First-principles data

Task: estimate the HSE result for SnMoO4 [I41md].
Answer: computed min. direct gap 1.03 eV

Q: What does HSE give for Sn3SeS3 [P21/m]?
A: The computed min. direct gap is 0.18 eV, the computed band gap including spin-orbit coupling is 0.18 eV and the computed minimum direct band gap with spin-orbit coupling is 0.18 eV.

Task: estimate the r²SCAN+U result for Ca2MnSbO6 [P-1].
Answer: computed min. direct gap 1.47 eV and computed band gap including spin-orbit coupling 1.44 eV

Task: estimate the HSE result for Eu2BN2I [R-3m].
Answer: computed min. direct gap 1.91 eV

Task: estimate the r²SCAN+rVV10 result for LaRbGeSe4 [P21].
Answer: computed min. direct gap 2.10 eV

Experimentally, BaCsAsS4 (Pnma) has a smallest direct gap of 2.97 eV (orthorhombic, TlEuPS4 type, powder, 300 K, UV-vis diffuse reflectance) and a band gap of 2.91 eV (orthorhombic, TlEuPS4 type, powder, 300 K, UV-vis diffuse reflectance).
Q: What does HSE give for BaCsAsS4 [Pnma]?
A: The computed min. direct gap is 2.75 eV and the computed band gap including spin-orbit coupling is 2.76 eV.

Task: estimate the HSE result for Sr2BiCrO6 [C2/m].
Answer: computed min. direct gap 2.01 eV and computed band gap including spin-orbit coupling 1.97 eV

Q: What does HSE give for C6H4F2O [P212121]?
A: The computed min. direct gap is 5.43 eV and the computed band gap including spin-orbit coupling is 5.34 eV.

Task: estimate the r²SCAN+rVV10 result for TlPCl3 [P-1].
Answer: computed min. direct gap 1.50 eV and computed band gap including spin-orbit coupling 1.46 eV

Q: What does HSE give for TlFeAs2O8 [I-4m2]?
A: The computed min. direct gap is 3.44 eV and the computed band gap including spin-orbit coupling is 3.44 eV.

Q: What does HSE give for TlBa2ReO6 [R-3]?
A: The computed min. direct gap is 2.29 eV, the computed band gap including spin-orbit coupling is 2.16 eV and the computed minimum direct band gap with spin-orbit coupling is 2.16 eV.

Task: estimate the HSE result for CaLa2SnO6 [R-3].
Answer: computed min. direct gap 6.11 eV, computed band gap including spin-orbit coupling 5.79 eV and computed minimum direct band gap with spin-orbit coupling 6.11 eV

Q: What does HSE give for BaSrVS4 [P21/m]?
A: The computed min. direct gap is 1.44 eV.

Task: estimate the HSE result for ternesite (Ca5Si2O12S).
Answer: computed min. direct gap 6.22 eV and computed band gap including spin-orbit coupling 6.20 eV

Q: What does HSE give for Rb6BrF5 [C2/m]?
A: The computed min. direct gap is 6.31 eV, the computed band gap including spin-orbit coupling is 6.19 eV and the computed minimum direct band gap with spin-orbit coupling is 6.19 eV.

Q: What does HSE give for Sm3WO9B [P63] (remark: 4f levels left out)?
A: The computed min. direct gap is 4.94 eV, the computed band gap including spin-orbit coupling is 4.83 eV and the computed minimum direct band gap with spin-orbit coupling is 4.87 eV.

Task: estimate the HSE result for Rb2Zn3P4O14 [P21].
Answer: computed min. direct gap 6.24 eV and computed band gap including spin-orbit coupling 6.21 eV

Task: estimate the HSE result for CoZrAs [F-43m].
Answer: computed min. direct gap 2.64 eV and computed band gap including spin-orbit coupling 1.84 eV

Q: What does HSE give for KRb2AsO4 [I-42m]?
A: The computed min. direct gap is 5.00 eV and the computed band gap including spin-orbit coupling is 4.78 eV.

Task: estimate the HSE result for NpU2Tl3Te6 [C2/m].
Answer: computed min. direct gap 1.12 eV

Q: What does HSE give for EuTlCl3 [Cmcm]?
A: The computed min. direct gap is 2.46 eV.

Q: What does HSE give for UCu2Li2Te4 [C2/m]?
A: The computed min. direct gap is 0.86 eV.

Task: estimate the HSE result for Fe2(NH3)10OCl4·8NH3 [P-1].
Answer: computed min. direct gap 3.99 eV

Q: What does r²SCAN give for Pu2AgLiSe4 [P2/m]?
A: The computed min. direct gap is 0.53 eV and the computed band gap including spin-orbit coupling is 0.41 eV.

Task: estimate the HSE result for C26H36Cd2N2S6 [P-1].
Answer: computed min. direct gap 3.57 eV and computed band gap including spin-orbit coupling 3.57 eV

Task: estimate the HSE result for AlRb3Cl6 [P21/c].
Answer: computed min. direct gap 6.31 eV and computed band gap including spin-orbit coupling 6.20 eV

In the lab, SnMnCu2S4 (I-42m) shows a band gap of 1.59 eV (stannite, direct).
Q: What does HSE give for stannite-type SnMnCu2S4?
A: The computed min. direct gap is 1.34 eV and the computed band gap including spin-orbit coupling is 1.33 eV.

Task: estimate the r²SCAN result for PaS2O8Br [P-3m1].
Answer: computed min. direct gap 1.74 eV and computed band gap including spin-orbit coupling 1.45 eV

Q: What does r²SCAN+rVV10 give for Ra4SeS3 [Cmmm]?
A: The computed min. direct gap is 2.61 eV and the computed band gap including spin-orbit coupling is 2.43 eV.

Task: estimate the HSE result for Y3VO8H3 [P21/m].
Answer: computed min. direct gap 3.62 eV

Task: estimate the r²SCAN result for HfCaF6 [Fm-3m].
Answer: computed min. direct gap 8.25 eV and computed band gap including spin-orbit coupling 8.24 eV

Task: estimate the HSE result for GaFeCsF6 [Imma].
Answer: computed min. direct gap 3.47 eV